Computed values

When monoclinic TlAg(SeO4)2 (C2/m) is calculated with HSE06, the average volume per atom is 16 A^3/atom.
We ran r2SCAN+rVV10 on a (001) slab of monoclinic CsTeSe3 (P21/c) and found that its E_surf is 0.3 J/m^2.
When MgNi2F6 (P-31m) (temperature: 300, mass of: Mg, mass: 87.6) is calculated with Boltzmann equation in r2SCAN+U, with Mg's mass set to 87.6 (remark: without scattering by spins), the directionally averaged κ_L at room temperature from the r2SCAN+U phonon BTE with one element's mass altered is 9.65 W m-1 K-1, the maximum directional κ_lat at room temperature from the phonon BTE with r²SCAN+U force constants and an artificial mass for one element is 10.03 W m-1 K-1, the smallest principal value of the lattice thermal conductivity tensor at room temperature from the Boltzmann transport equation with r²SCAN+U and a modified mass for one element is 8.88 W m-1 K-1, the ratio of κ_ph in the most conductive direction to that in the least conductive at room temperature with one element assigned a different mass (BTE, r2SCAN with Hubbard U) is 1.13, the average isotopically pure lattice thermal conductivity at room temperature (BTE, r2SCAN+U, atomic mass of one element modified) is 9.83 W m-1 K-1 and the lattice thermal conductivity along the a axis at room temperature from the Boltzmann transport equation using r²SCAN+U, with the mass of one element altered is 10.03 W m-1 K-1.
When SrLa2O4 (Cmce) is calculated with HSE06, the valence-band N_v*K* at the HSE06 level is 0.9, the m_h* in the lightest direction (HSE06) is 1.61 m_0, the HSE06 hole effective mass along the heaviest direction is 1.97 m_0, the smallest HSE06 direct gap between the top two valence bands near the band edge is 0.14 eV, the assured valence-band Fermi surface complexity factor N_v*K* from HSE06 is 0.9 and the assured hole density-of-states effective mass (HSE06) is 1.64 m_0.
When HoBiS3 (Pnma) is calculated with HSE06 (remark: 4f levels left out), the computed direct gap E_g^dir is 2.33 eV.
When monoclinic manganese titanium oxide (MnTiO4) (P21/c) is calculated with r2SCAN+U, the density is 4.68 g cm⁻³ and the energy relative to competing phases is 18 meV per atom.
We ran r2SCAN+rVV10 on orthorhombic rubidium lithium niobium selenide (Rb2LiNbSe4) (Fddd) and found that its total magnetic moment per atom is 0.0 μB per atom.
When Zr2MoIn (Fm-3m) is calculated with r2SCAN, the average volume per atom is 20 A^3/atom.
When 9R-BaMnO3 is calculated with r2SCAN, the shear modulus is 69 GPa and the Young's modulus is 173 GPa.
We ran HSE06 with spin-orbit coupling where it matters, at 300 K on rock-salt SrTe (Fm-3m) and found that its HSE06 density-of-states hole mass m_dh is 0.76 m_0 and its conduction-band DOS effective mass from HSE06 is 0.88 m_0.
When double perovskite Sr2MgUO6 is calculated with r2SCAN, the total magnetic moment per atom is 0.0 μB per atom.
We ran r2SCAN on tetragonal calcium gadolinium telluride (CaGd2Te4) (I-42d) and found that its average volume per atom is 30 A^3/atom.
When cubic TbCu2In intermetallic (Fm-3m) is calculated with r2SCAN+rVV10 (remark: 4f moments left out), the total magnetic moment per atom is 0.0 μB per atom.
We ran LDA on tetragonal strontium gallium germanide (SrGa3Ge) (I4mm) and found that its total magnetic moment per atom is 0.0 μB per atom.
When orthorhombic Cu2HgSiTe2Se2 (Fmm2) is calculated with r2SCAN, the bulk modulus B_0 is 57 GPa.
We ran r2SCAN+rVV10 on orthorhombic indium gallium aluminum antimonide (InGaAlSb3) (Imm2) and found that its computed E_g is 0.6 eV.
We ran HSE06+D3 on orthorhombic yttrium indium selenide (YInSe3) (Cmc21) and found that its computed direct gap E_g^dir is 1.87 eV, its density is 5.51 g cm⁻³ and its energy relative to competing phases is 102 meV per atom.
When monoclinic Sc2GeTe4 (C2/m) is calculated with r2SCAN, averaged at 300 K, over all directions, the direction-averaged hole mass is 0.57 m_0.
When Zr2InC MAX phase (P63/mmc) is calculated with r2SCAN, the bulk modulus B_0 is 127 GPa. In the lab, Zr2InC (P63/mmc) shows a bulk modulus of 127 GPa (211 MAX phase, hexagonal, powder, high-pressure XRD in DAC).
When NaInP2Se6 (P-31c) (wavelength: 213, thickness: 1000, diameter: 30, bias: 2, gap: HSE06, bands: semilocal) is calculated with a photodiode's simulation (drift-diffusion, with HSE06's gap and AMSET on r2SCAN's bands), the photodiode f_3dB is 9.06 GHz, the photodiode quantum efficiency (QE) at 213 nm is 100 %, the product of 3 dB bandwidth and QE is 9.06 GHz and the saturation current density J_sat is 612.7 A/cm².
We ran r2SCAN+DMFT at 600 K with J = 1.1 eV and a fixed double counting, paramagnetic, from the conductivity under 0.5 eV on Mn3Co4Ge (Im-3m) (j: 1.1, double counting: fixed, bands: r2scan, kelvin: 600, wavelength: 5000) and found that its ħω_p (DMFT, σ(ω) integrated from 0 to 0.5 eV) is 3.54 eV.
When tetragonal BeZnGe2As4 (I-42m) is calculated with r2SCAN+rVV10 (remark: without scattering by electrons), the κ_lat along the a axis at room temperature from the phonon Boltzmann equation in r2SCAN is 32.75 W m-1 K-1, the b-axis lattice thermal conductivity at room temperature from the Boltzmann transport equation with r2SCAN is 32.75 W m-1 K-1, the lattice contribution to the c-axis thermal conductivity at room temperature from Boltzmann transport theory at the r2SCAN level is 24.99 W m-1 K-1, the isotope-pure κ_ph at room temperature, averaged over directions (BTE, r2SCAN) is 31.78 W m-1 K-1 and the r2SCAN-BTE phonon thermal conductivity at room temperature, maximised over all directions is 32.75 W m-1 K-1.
We ran r2SCAN+rVV10 on orthorhombic magnesium beryllium telluride (MgBe2Te3) (Cmc21) (temperature: 300) and found that its lattice contribution to the c-axis thermal conductivity at room temperature from Boltzmann transport theory at the r2SCAN level is 17.89 W m-1 K-1.
When monoclinic yttrium molybdenum carbide (Y2Mo2C3) (C2/m) is calculated with r2SCAN, at 300 K with vibrations, the vibrationally corrected r²SCAN volume at room temperature is 14.96 A^3/atom.